Calculated properties

YGaAlN3 (Cm) | PET-OMAD-S (machine-learned potential) | volume 12.7 Å³/atom
Hf1 O4 Zr1 (P4̄m2, tetragonal) | DFT (PBEsol) | volume 11.0 Å³/atom
hcp Cd, under 8 GPa | DFT (PBEsol) | volume 19.0 Å³/atom [measured: Cd (P63/mmc) at ambient pressure: volume 21.59 Å³/atom (diffraction)]
Co2 Fe1 Ni1 (Pmm2, orthorhombic) | MEAM (force field) | volume 11.3 Å³/atom
Mg1 Pb1 S1 Se1 (R3m, rhombohedral) | DFT (PBE) | volume 23.8 Å³/atom
In (Im-3m), +2% uniaxial strain along [111] | DFT (PBEsol) | volume 26.1 Å³/atom [measured: unstrained In (I4/mmm): volume 26.02 Å³/atom (diffraction)]
KNi2In9 (P6/mmm) | DFT (PBE) | volume 24.9 Å³/atom [measured: volume 23.64 Å³/atom (293 K, diffraction)]
Al1 N5 Sc3 Y1 (Cm, monoclinic), (010)-plane biaxial strain: -1% | PET-OMat-S+D3(BJ) (machine-learned potential) | volume 11.2 Å³/atom
O3 W1 (Cmcm, orthorhombic) | PBE+D3(BJ) | volume 16.3 Å³/atom [measured: O3 W1 (P21/c): volume 13.24 Å³/atom (diffraction)]
Hf1 O8 Zr3 (Pmm2, orthorhombic) | PET-OMat-S (machine-learned potential) | volume 21.3 Å³/atom
S1 Se2 Sn3 (P3̄m1, trigonal) | DFT (PBEsol) | volume 25.4 Å³/atom
In1 N4 Sc2 Y1 (I4̄m2, tetragonal), ε_[110] = -1.6%, uniaxial | DFT (PBEsol) | volume 12.3 Å³/atom
Al1 Ni3 (Fm3̄m, cubic), under 12 GPa | LAK | volume 10.8 Å³/atom
Ag3 Al3 Cu4 (P3m1, trigonal), (0001)-plane biaxial strain: +4.5% | EAM (force field) | volume 15.7 Å³/atom
Ca1 Ir1 O4 Sr1 (I4mm, tetragonal) | MACE-MPA-0 (machine-learned potential) | volume 13.7 Å³/atom
CsSnBrCl₂ perovskite (P4/mmm, tetragonal) | DFT (PBE) | volume 37.4 Å³/atom
N6 Nb3 Ta2 Zr1 (C2/m, monoclinic), under 12 GPa | PET-MAD-S 1.6 (machine-learned potential) | volume 10.5 Å³/atom
NbMo2N3 (P-6m2), -0.5% biaxial strain in the (10-10) plane | PET-OMat-S (machine-learned potential) | volume 10.3 Å³/atom
Mo1 N2 W1 (P3m1, trigonal), (101̄0)-plane biaxial strain: -2% | DFT (PBE) | volume 11.8 Å³/atom
Bi3 Ga1 In3 Sb1 (Pmm2, orthorhombic), ε_[100] = +0.5%, uniaxial | vdW-DF-C09 | volume 28.7 Å³/atom
ZrPtSi2 (Pmn21) | DFT (PBEsol) | volume 15.5 Å³/atom
hexagonal InN | PET-MAD-S 1.6+D3(BJ) (machine-learned potential) | volume 15.4 Å³/atom [measured: volume 15.39 Å³/atom (diffraction)]
WSnS4 (P-6m2), +2.4% biaxial strain in the (0001) plane | PBE+D3(BJ) | volume 20.3 Å³/atom
Ca1 Mg2 (I4/mmm, tetragonal) | DFT-LDA | volume 26.3 Å³/atom [measured: Ca1 Mg2 (P63/mmc): volume 28.62 Å³/atom (diffraction)]
N6 Sc5 Y1 (Pmmm, orthorhombic), (001)-plane biaxial strain: +0.8% | PET-MAD-S 1.6 (machine-learned potential) | volume 12.0 Å³/atom
C2 Pr1 Ru3 (P6/mmm, hexagonal) | DFT (PBE) | volume 12.7 Å³/atom
SrMg2Sb2 (P-3m1) | DFT (PBE) | volume 30.8 Å³/atom [measured: volume 29.96 Å³/atom (diffraction)]
Ga3 N4 Y1 (Cm, monoclinic) | PET-OMAD-S (machine-learned potential) | volume 12.9 Å³/atom
cubic BaTiO₃, (111)-plane biaxial strain: -1% | DFT (PBEsol) | volume 12.4 Å³/atom [measured: unstrained BaTiO3 (Pm-3m): volume 13.14 Å³/atom (298 K, diffraction)]
eta-carbide W₆Ni₆C | DFT (PBE) | volume 12.5 Å³/atom
Al1 Ga1 In2 N4 (P3m1, trigonal), under 3 GPa | DFT (PBE) | volume 13.3 Å³/atom
Cu1 F4 Ga1 (R3̄m, rhombohedral) | DFT (PBE) | volume 11.6 Å³/atom